{"compound": "LiVN2", "space_group": "I-42d", "method": "HSE06 hybrid DFT", "heat of formation [eV per atom]": -0.89}
{"compound": "calcium hydride iodide (CaHI)", "space_group": "P4/nmm", "method": "r2SCAN+rVV10", "magnetic moment per atom [Bohr magnetons per atom]": 0.00}
{"compound": "KPPt", "space_group": "P213", "method": "DFT (PBEsol)", "smallest principal value of the phonon-limited resistivity tensor at 300 K [μΩ·cm]": 36.67, "ratio of the largest to the smallest principal resistivity": 1.00, "Ziman resistivity ρ_e-ph at T = 77 K [μΩ·cm]": 5.11, "temperature coefficient of the phonon-limited resistivity at 300 K [% per K]": 0.38, "Drude relaxation time at 300 K [fs]": 19.0, "plasma frequency (PBEsol) [eV]": 2.65}
{"compound": "AgBiLi2Se3", "space_group": "P-1", "method": "r2SCAN+rVV10", "average volume per atom [A^3/atom]": 23.5}
{"compound": "Nd2Ti2O7", "space_group": "P-1", "system": "no spin", "method": "r2SCAN meta-GGA", "average volume per atom [A^3/atom]": 12.4, "measured": "Nd2Ti2O7 (P21): volume 12.26 Å³/atom (293 K, diffraction)"}
{"compound": "HgTaS2", "space_group": "Pmc21", "method": "r2SCAN+rVV10", "width of the transparency window above the lowest plasmon [eV]": 0.00, "width of the hyperbolic energy window [eV]": 0.68, "chroma in the L*a*b* color space": 9, "lightness index L*": 56, "a*": 4, "CIE 1976 colour parameter b*": -8}
{"compound": "LaLuO2Te", "space_group": "P4/nmm", "method": "r2SCAN+rVV10", "volumetric mass density [g/cc]": 7.88, "energy relative to the most stable decomposition products [meV atom⁻¹]": 35, "cohesive energy E_c [eV per atom]": 6.65}
{"compound": "Cl6MnTl2V", "space_group": "Fm-3m", "method": "r2SCAN+rVV10", "heat of formation [eV per atom]": -1.52}
{"compound": "Lu4ReTe2", "space_group": "P4/mmm", "method": "r2SCAN+rVV10", "Drude plasma energy (maximum over directions) [eV]": 2.95, "ratio of the largest to the intermediate principal plasma frequency": 1.0}
{"compound": "FeS2Tl", "space_group": "P42/mmc", "method": "r2SCAN+rVV10, averaged at 300 K", "average effective mass of holes [m_e]": 1.32}
{"compound": "As5CuHgSi3", "space_group": "P1", "method": "r2SCAN, averaged at 300 K", "average effective mass of holes [m_e]": 0.28}
{"compound": "NbOs3", "space_group": "Pm-3m", "method": "isotropic Eliashberg theory in PBEsol", "isotropic Eliashberg T_c [K]": 8.1}